Formula  Symmetry  Case  Theory  Remark  Average volume per atom [Å3/atom]  expt.
monoclinic CaIn2SiO6  Cc, No. 9  -  PET-OMAD-S (machine-learned potential)  -  13.0  -
ZrW2  P63/mmc  -  BEEF-vdW  -  18.8  ZrW2 (Fd-3m): volume 18.36 Å³/atom (diffraction)
tetragonal MgPb2ZnS4  I-4, No. 82  -  PET-OMat-S (machine-learned potential)  doubtful: it relaxed to a cell whose proportions differ from the given one's by over 8%  28.0  -
hexagonal Nb4GaC2P  P-6m2, No. 187  -  r²SCAN  -  14.1  -
ilmenite-type CuVO3  R-3, No. 148  +4.5% uniaxial strain along [0001]  r²SCAN  -  10.1  -
tetragonal tungsten triselenide  P-42_1m, No. 113  -  rev-vdW-DF2  -  29.9  -
monoclinic copper cadmium tin selenide  C2, No. 5  -  PET-OMAD-S (machine-learned potential)  -  24.0  Cu2CdSnSe4 (I-42m): volume 24.26 Å³/atom (diffraction)
rhombohedral ordered In0.5Ga0.5P  R3m, No. 160  R3m order with 38% unlike pairs  PBEsol  -  22.7  -
orthorhombic LaYbSe2S  Cmc2_1, No. 36  +2.25% uniaxial strain along [010]  r²SCAN  -  26.1  -
tetragonal PbHg4S5  I4/mmm, No. 139  at 2 GPa  GAM  -  23.6  -
tetragonal LaZnAl2Ga  I4mm, No. 107  -  vdW-DF-C09  -  19.7  -
C20H14N4  P-1  at 3 GPa  HSE06+D3  -  8.4  C20H14N4 (P-1) at ambient pressure: volume 10.10 Å³/atom (150 K, diffraction)